La2TiVO6 in Fm-3m was studied in MS2, where its DOS near EF (about ±0.2 eV) equals 0.337 states/eV per atom, its electron spin polarization in an energy window around EF equals 18.47 % and its maximum spin magnetic moment on a single atom equals 1.829 μ_B.

Within rev-vdW-DF2, trigonal PdMoTe4 in P-3m1 (at p = 1.5 GPa) is found to have a DOS near EF (about ±0.2 eV) of 0.628 states/eV per atom.

TaVS5 in I4mm was studied in DFT-r2SCAN, where its DOS near EF (about ±0.2 eV) equals 0.545 states/eV per atom.

Within DFT-PBE, monoclinic W2MoCrN4 in Cm ((100) biaxial strain, ε = -0.75%) (remark: doubtful) is found to have a DOS near EF (about ±0.2 eV) of 0.529 states/eV per atom, an elastic strain energy of 2.462 meV/atom and an average in-plane normal stress (+ tensile, − compressive) of -5.028 GPa.

Within DFT-PBE, hexagonal KGeAsCl2 in P-6m2 (at p = 1.5 GPa) is found to have a DOS near EF (about ±0.2 eV) of 1.132 states/eV per atom.

Within MS2, β-tin (-0.8% [110] uniaxial strain) is found to have a DOS near EF (about ±0.2 eV) of 0.490 states/eV per atom and a mean carrier speed at the Fermi energy of 12.58 10⁵ m/s.

Within RPBE, rhombohedral AgCrSeTe in R3m is found to have a DOS near EF (about ±0.2 eV) of 0.516 states/eV per atom, a mean carrier speed at the Fermi energy of 3.261 10⁵ m/s, an electron spin polarization in an energy window around EF of 96.17 % and a maximum spin magnetic moment on a single atom of 3.433 μ_B.

Within PBE+rVV10L, trigonal Ge2SbGaTe5 in P3m1 ((0001) biaxial strain, ε = -2%) is found to have a DOS near EF (about ±0.2 eV) of 0.331 states/eV per atom, an elastic strain energy of 5.202 meV/atom and an average in-plane normal stress (+ tensile, − compressive) of -1.499 GPa.

Within SCAN, awaruite (Ni3Fe) is found to have a DOS near EF (about ±0.2 eV) of 0.577 states/eV per atom, an electron spin polarization in an energy window around EF of -55.19 % and a maximum spin magnetic moment on a single atom of 3.160 μ_B. When Ni3Fe (Pm-3m) is measured, the ordered moment is 2.75 μB (for Fe, neutron diffraction).

Within PW91, MgIn in P4/mmm (+2% biaxial strain in the (110) plane) is found to have a DOS near EF (about ±0.2 eV) of 0.431 states/eV per atom and a mean carrier speed at the Fermi energy of 12.31 10⁵ m/s.

Cd2AsBr in R-3m was studied in DFT-r2SCAN, where its DOS near EF (about ±0.2 eV) equals 0.187 states/eV per atom and its mean carrier speed at the Fermi energy equals 5.321 10⁵ m/s.

ZrTaNb2N4 in P3m1 (+1.2% biaxial strain in the (0001) plane) was studied in LAK, where its DOS near EF (about ±0.2 eV) equals 0.248 states/eV per atom.

Within DFT-PBE, hexagonal Sc6BiSb in P-6m2 is found to have a DOS near EF (about ±0.2 eV) of 1.384 states/eV per atom.

trigonal NbW3CN3 in P3m1 (lattice fixed to that of VW3CN3) was studied in DFT-PBEsol, where its DOS near EF (about ±0.2 eV) equals 0.357 states/eV per atom.

Pb2HfRuO6 in P4/mmm (at 9 GPa) was studied in DFT-PBE, where its DOS near EF (about ±0.2 eV) equals 0.323 states/eV per atom and its maximum spin magnetic moment on a single atom equals 0.800 μ_B.

Within DFT-PBEsol, ZrCoSi4 in Amm2 is found to have a DOS near EF (about ±0.2 eV) of 0.545 states/eV per atom.

Within rev-vdW-DF2, Mn3Te4 in R-3m is found to have a DOS near EF (about ±0.2 eV) of 0.900 states/eV per atom, an electron spin polarization in an energy window around EF of -0.46 % and a maximum spin magnetic moment on a single atom of 3.030 μ_B.

Within DFT-r2SCAN, a two-dimensional crystal of HfSTe is found to have a DOS near EF (about ±0.2 eV) of 0.085 states/eV per atom.

Within PW91, cubic RbTl2Bi in Fm-3m ((001) biaxial strain, ε = +0.8%) is found to have a DOS near EF (about ±0.2 eV) of 0.180 states/eV per atom and a mean carrier speed at the Fermi energy of 5.607 10⁵ m/s.

Within DFT-r2SCAN, orthorhombic AuIn in Cmmm is found to have a DOS near EF (about ±0.2 eV) of 0.379 states/eV per atom and a mean carrier speed at the Fermi energy of 9.613 10⁵ m/s.

Within LDA (VWN), SrMg in Pm-3m is found to have a DOS near EF (about ±0.2 eV) of 0.861 states/eV per atom and a mean carrier speed at the Fermi energy of 4.639 10⁵ m/s.

monoclinic TaZrS4 in P2/m was studied in r2SCAN+rVV10, where its DOS near EF (about ±0.2 eV) equals 0.349 states/eV per atom.

Within revTPSS, trigonal InGaNSb in P3m1 (lattice fixed to that of InAlNSb) is found to have a DOS near EF (about ±0.2 eV) of 0.189 states/eV per atom.

trigonal Hf2NbO6 in P-3m1 ((0001) biaxial strain, ε = +1.5%) was studied in DFT-PBEsol, where its DOS near EF (about ±0.2 eV) equals 0.711 states/eV per atom, its elastic strain energy equals 3.889 meV/atom and its average in-plane normal stress (+ tensile, − compressive) equals 3.976 GPa.

orthorhombic Ag5CdPb2 in Pmm2 (lattice fixed to that of Ag5CdSn2) was studied in DFT-PBEsol, where its DOS near EF (about ±0.2 eV) equals 0.272 states/eV per atom.

Within DFT-PBE, hexagonal titanium arsenide in P63/mmc (-0.5% [1-100] uniaxial strain) is found to have a DOS near EF (about ±0.2 eV) of 0.466 states/eV per atom, an elastic strain energy of 0.183 meV/atom and a uniaxial stress (tension positive) of -0.638 GPa.

Within PBE+D3(BJ), HgPBr in Cm (-1.5% biaxial strain in the (001) plane) is found to have a DOS near EF (about ±0.2 eV) of 0.144 states/eV per atom, an elastic strain energy of 4.168 meV/atom and an average in-plane normal stress (+ tensile, − compressive) of -1.592 GPa.

Within DFT-PBE, a sheet of VSnS2Se2 is found to have a DOS near EF (about ±0.2 eV) of 0.442 states/eV per atom.

Within DFT-PBE, trigonal CoNiCu2 in P3m1 ((0001) biaxial strain, ε = -1.6%) is found to have a DOS near EF (about ±0.2 eV) of 0.646 states/eV per atom, an electron spin polarization in an energy window around EF of -34.48 % and a maximum spin magnetic moment on a single atom of 1.656 μ_B.

tetragonal Sr2MnFeO6 in P4/mmm was studied in r2SCAN+rVV10, where its DOS near EF (about ±0.2 eV) equals 0.090 states/eV per atom, its electron spin polarization in an energy window around EF equals 64.44 % and its maximum spin magnetic moment on a single atom equals 3.283 μ_B.

rhombohedral Tl4AsF in R-3m (+2% [11-20] uniaxial strain) was studied in DFT-PBEsol (remark: doubtful), where its DOS near EF (about ±0.2 eV) equals 0.373 states/eV per atom.

Within DFT-PBE, rhombohedral Hf3Zr2B4N in R3m (lattice fixed to that of Hf3Zr2C4N) is found to have a DOS near EF (about ±0.2 eV) of 0.347 states/eV per atom.